Simulation summary

HSE06@PBE run on H4NF Ih, +1% biaxial (0001) strain at constant perpendicular cell length finished: calculated min. direct gap = 8.434 eV
HSE06@PBE run on InGa2AlO6 in R3, uniaxial [1-100] strain of -4.5% finished: calculated min. direct gap = 4.126 eV
HSE run on Al4PAs2Sb in P3m1, in the unit cell of Ga4PAs2Sb finished: calculated min. direct gap = 1.288 eV
GGA-PBE run on ordered GeS0.5Se0.5, 2D form, +2% uniaxial strain along the shortest lattice vector finished: calculated min. direct gap = 1.073 eV
GW (G₀W₀@PBE) run on ordered Mg0.25Zn0.75O in Pm finished: calculated min. direct gap = 2.808 eV; vs experiment: Mg0.25Zn0.75O (alloy, P63mc): band gap 3.83 eV (film, optical absorption)
PBE0@PBE run on GaAlN2 in Pmn21 finished: calculated min. direct gap = 4.693 eV
HSE06+D3(BJ)-ATM run on TiO2 in P21/c, in the unit cell of HfO2 finished: calculated min. direct gap = 4.034 eV; vs experiment: unstrained TiO2 (anatase, I41/amd): smallest direct gap 3.98 eV (experiment quoted from earlier work)
PBE+D3(BJ) run on SrHgPBr in Pmm2 finished: calculated min. direct gap = 0.927 eV
PBE0@PBE run on Na2SO in P31m, -2% biaxial strain in the (0001) plane finished: calculated min. direct gap = 3.555 eV
r²SCAN run on SnSe2, 2D form, in-plane strain: +6%, biaxial finished: calculated min. direct gap = 1.418 eV
PBE0@PBE run on InGaAlP3 in Cm, +1% uniaxial strain along [010], other dimensions held finished: calculated min. direct gap = 3.086 eV
HSE06@PBE run on fluorite-type SrCl2 in Fm-3m finished: calculated min. direct gap = 6.844 eV; vs experiment: band gap 7.5 eV